Calculated properties

orthorhombic uranium diarsenide (UAs2) [#62], biaxial ε∥ = +3.6%, (100) plane
functional: PBEsol
volume: 21.1 Å³/atom
experimental value: unstrained UAs2 (P4/nmm): volume = 21.15 Å³/atom (diffraction)

CsHgZn3As3 [Pmm2]
functional: r²SCAN
density: 6.330 g/cm³
mean distance to the nearest neighbour: 2.717 Å
lattice constant a: 4.245 Å
lattice constant b: 4.354 Å
lattice constant c: 10.71 Å
mean distance from the Hg site to its 9 nearest neighbours: 2.930 Å

hexagonal MgPbSe3Zn [#186], at p = 6 GPa
functional: LDA
volume: 25.0 Å³/atom

monoclinic ordered CuGaSe0.5Te1.5 [#8]
functional: PET-MAD-S 1.6 (machine-learned potential)
shear modulus (Hill average): 24.12 GPa
Young's modulus (Hill average): 62.90 GPa
highest zone-centre vibration of the computed cell: 240.7 cm⁻¹
energy relative to the C2 order: 27.06 meV/atom
Poisson's ratio (Hill average): 0.304
longitudinal speed of sound in a polycrystal: 3.841 km/s

tetragonal titanium orthosilicate (TiSiO4) [#88]
functional: r²SCAN
remark: doubtful
mean electron mass: 3.52 m_e

rhombohedral C2N5Nb4Ta3 [#160], at p = 4 GPa
functional: MACE-MPA-0 (machine-learned potential)
volume: 11.0 Å³/atom

TaN [P-62m], +1.2% shear strain between [1-100] and [11-20]
functional: LDA
density of states within about 0.2 eV of the Fermi level: 0.104 states/eV per atom

tetragonal Au4Pt4Zr [#139]
functional: PBEsol
density of states within about 0.2 eV of the Fermi level: 0.279 states/eV per atom

tetragonal Co4W [#87]
functional: PBEsol
density: 12.50 g/cm³
mean distance to the nearest neighbour: 2.451 Å
lattice constant a: 5.634 Å
lattice constant c: 3.512 Å
mean distance from the Co site to its 12 nearest neighbours: 2.504 Å

tetragonal BeCu2PbSe4 [#121]
functional: HSE06
calculated band gap: 0.00 eV

TaSi5CGe5 [P3m1]
functional: HSE06
remark: doubtful: it includes the strain energy of another functional's geometry
energy of formation: 0.44 eV/atom

hexagonal Au5Pt [#189]
functional: RPA@r²SCAN
remark: doubtful: it includes the strain energy of another functional's geometry
energy of formation: 0.02 eV/atom